compound	space group	system	experimental value	theory	result
Cs2TlBiF6	I4/m	-	-	the Bethe-Salpeter equation (on r2SCAN's bands)	BSE-calculated electron–hole binding energy of the lowest-lying spin-singlet exciton 0.664 eV; splitting between the lowest singlet and the lowest bright exciton 0.000 meV; total oscillator strength of the lowest bright exciton 1.93 per nm³; f_osc (first bright exciton, optimal polarization) 5.8 per nm³; ΔEST 528.6 meV
KSbP2S6	P21	-	-	r2SCAN+rVV10	E_compound − E_competing phases 6 meV atom⁻¹
1T-PtS2	P-3m1	-	band gap 0.95 eV (layer-type structure)	HSE06	calculated band-gap energy 1.2 eV
K2B6H6	Fm-3m	-	-	r²SCAN	magnetization M 0.0 μB/atom
La2Au2Cd	P4/mbm	-	-	r2SCAN+rVV10	atomic volume 26 A^3/atom
BiGa4AsTe4	P3m1	-	-	r2SCAN+D4	ΔHf -0.3 eV/atom
ThRuSb	P-62m	-	-	r²SCAN	volumetric mass density 11.23 g cm⁻³; E_compound − E_competing phases -26 meV atom⁻¹; atomization energy per atom 5.70 eV/atom; density of states at the Fermi level 0.46 per eV per atom
LiAs3O4Cl2	P1	-	-	r2SCAN+rVV10	calculated band-gap energy 3.1 eV
NaBiS2	C2/c	-	NaBiS2 (alloy, Fm-3m): band gap 1.4 eV (nanostructure, optical absorption)	HSE06	calculated band-gap energy 1.4 eV
Sr(SCN)2	Pnnm	-	-	PBEsol	volumetric mass density 2.41 g cm⁻³
sulvanite-type Cu3TaTe4	-	temperature: 300, bands: hse06, carriers: electrons, doping: 19	-	strained cells' stresses (r2SCAN)	P-wave modulus (AMSET input) 65 GPa
Na3O(N3)	R-3m	-	-	vdW-DF-cx	ΔHf -0.6 eV/atom
orthorhombic GeS	Pnma	-	-	at 0 K, the Pockels tensor	maximum clamped Pockels coefficient r^S 0.00 pm/V; largest clamped electro-optic figure of merit n³r/ε with ε along the field 0.00 pm/V; n³r^S in the optimum orientation 0.0 pm/V
NaAsH2	C2	-	-	r2SCAN+rVV10	volumetric mass density 2.60 g cm⁻³; E_compound − E_competing phases 56 meV atom⁻¹; atomization energy per atom 2.42 eV/atom
TiTc	Pm-3m	-	-	PBEsol	magnetization M 0.0 μB/atom
SnPO3F	P21/c	-	-	an optimally tuned hybrid (PBE-based)	tuned short-range Hartree–Fock exchange fraction 50.0 %; Wannier spread Ω of the orbital used for tuning 2.23 Å²
TiNbC2	R-3m	-	-	PBEsol with the coupling to phonons	Sommerfeld coefficient 4.39 mJ/(mol K²)
HfTaMo	Imma	-	-	PBEsol with the coupling to phonons	Sommerfeld coefficient 10.27 mJ/(mol K²)
KAuO2	Pmmm	temperature: 300	-	Boltzmann equation in PET-MAD, on a structure that the potential relaxed and DFT didn't	average lattice thermal conductivity at 300 K from the Boltzmann transport equation with a machine-learned potential 11.10 W/(m K); lattice thermal conductivity along the most conductive direction at 300 K from the Boltzmann transport equation with a machine-learned potential 28.35 W/(m K); phonon thermal conductivity κph in the direction where it is lowest, from the Boltzmann equation with an ML potential at 300 K 2.22 W/(m K); lattice thermal conductivity anisotropy ratio κ_max/κ_min at 300 K (BTE, machine-learned potential) 12.75; isotopically pure mean κL at 300 K (MLIP, BTE) 11.15 W/(m K); average phonon linewidth as a percentage of frequency at 300 K from a BTE calculation with a machine learning potential (MLP) 2.2 %
Li5Sr	P6/mmm	-	-	PBEsol	atomic volume 26 A^3/atom
diopside-type CaMgGe2O6	-	-	-	r²SCAN	conduction-band density of states effective mass 0.41 m_0; electron effective mass in the lightest direction 0.39 m_0; maximum directional electron effective mass 0.44 m_0; energy separation to the next conduction band at the CBM 2.04 eV; hole DOS mass 4.16 m_0; minimum eigenvalue of the hole effective-mass tensor 1.67 m_0
MgAuAl	Pnma	-	-	r²SCAN	flat-surface solar absorptance 28 %; plasmonic quality factor −ε1/ε2 at 250 nm 1.24; power reflection coefficient at 250 nm 61 %; light transmittance τv of a layer of thickness 10 nm under daylight illumination 27 %; absolute reflectance anisotropy between polarizations at 250 nm 4 points
LaLu5RhAg3	P4mm	-	-	r²SCAN	volumetric mass density 10.11 g cm⁻³; E_compound − E_competing phases 50 meV atom⁻¹; atomization energy per atom 4.32 eV/atom; density of states at the Fermi level 0.74 per eV per atom
Cd5(BO3)3Cl	Cm	-	-	r²SCAN	volumetric mass density 5.66 g cm⁻³; E_compound − E_competing phases 4 meV atom⁻¹; atomization energy per atom 4.69 eV/atom